Crystal, Symmetry, Case, Method, Volume per atom [Å³/atom], measured
ordered RbCuTe₀.₅Se₀.₅, #38, -, r2SCAN+D3(BJ), 34.3, -
Li₂Ca₂SbBi, #187, -, PBE0, 25.3, -
MgInAl, Imma, -, HISS, 22.2, -
15R-ZnS, R3m, -, PBEsol, 19.2, "volume = 19.85 Å³/atom (15-layer polytype, diffraction)"
Na₃AgF₃Br, #221, -, r2SCAN0, 16.9, -
NaYBi₂O₆, #146, -, PBEsol, 14.9, -
ordered Hf₀.₅Zr₀.₅PtGa₂, #38, at 12 GPa, PBEsol, 15.4, -
NbNiSn, #216, -, OFR2, 17.5, -